DFT results

Task: estimate the GFN1-xTB (tight binding) result for wurtzite GaAs (space group P63mc) (at 0.5 GPa).
Answer: lowest zone-center optical phonon frequency (negative if imaginary) 46.29 1/cm

Task: estimate the MACE-MPA-0 (machine-learned potential) result for NbTaN2 (space group C2/m).
Answer: enthalpy of formation -0.97 eV/atom

Q: What does MACE-MPA-0+D3(BJ) (machine-learned potential) give for CdI2-type tin diselenide?
A: The volume is 25.8 A^3/atom.
In experiments on SnSe2 (P-3m1), the volume is 25.74 Å³/atom (diffraction).

Q: What does DFT-PBE give for VHfO4 (space group P-42_1m)?
A: The density is 7.162 g/cc, the mean NN distance is 1.955 angstrom, the lattice parameter a is 4.713 angstrom, the unit-cell parameter c is 6.125 angstrom and the average Hf-site bond length (6 nearest neighbors) is 2.082 angstrom.

Q: What does DFT-PBE give for LiAu3MnBe3 (space group R3)?
A: The theoretical Eg is 0.00 eV.

Task: estimate the DFT-PBEsol result for Ti3Zr2N5 (space group R-3m) (+3% biaxial strain parallel to (0001)).
Answer: εzz (z normal to the (0001) plane) -2.335 %

Task: estimate the WC result for GaAlO3 (space group R32).
Answer: theoretical Eg 3.82 eV
When GaAlO3 (alloy, R-3c) is measured, the band gap is 6.45 eV (film, XPS energy-loss onset).

Q: What does HSE06@PBE give for HfSiO4 (space group P-3m1) (at 1 GPa)?
A: The theoretical smallest direct gap is 5.430 eV.

Task: estimate the PBE+D3(BJ) result for AlPS2Te2 (space group C2) (+3% biaxial strain in the (001) plane).
Answer: lowest zone-center optical phonon frequency (negative if imaginary) 44.22 1/cm

Q: What does PET-MAD-S 1.6 (machine-learned potential) give for In4NPSb2 (space group R3m) (at 1 GPa)?
A: The volume is 26.8 A^3/atom.

Q: What does PBE+D3(BJ) give for MgTiO3 (space group P4mm)?
A: The density is 3.203 g/cc, the mean NN distance is 1.881 angstrom, the lattice parameter a is 3.700 angstrom, the unit-cell parameter c is 4.551 angstrom and the average Ti-site bond length (5 nearest neighbors) is 1.907 angstrom.
Measurements on MgTiO3 (hexagonal, R-3) find a density of 3.85 g/cm³ (298 K).

Task: estimate the DFT-PBEsol result for RuTiCa2O6 (space group P4/mmm).
Answer: electronic DOS in a window of about ±0.2 eV centered on the Fermi energy 0.338 states/eV per atom

Q: What does MACE-MPA-0 (machine-learned potential) give for NiCoSi4 (space group P4/mmm)?
A: The volume is 13.1 A^3/atom.

Task: estimate the DFT (LDA) result for Ca2PBr (space group P-6m2).
Answer: theoretical Eg 1.22 eV

Q: What does DFT-PBE give for Cu2Cs2Br5I (space group Fmm2) (remark: doubtful: the gap is so narrow that the bands may be crossed or inverted)?
A: The theoretical smallest direct gap is 0.182 eV.

Task: estimate the DFT (LDA) result for SnGeSe2 (space group Pmc2_1) (uniaxial strain ε = -2% along [100]).
Answer: theoretical Eg 0.43 eV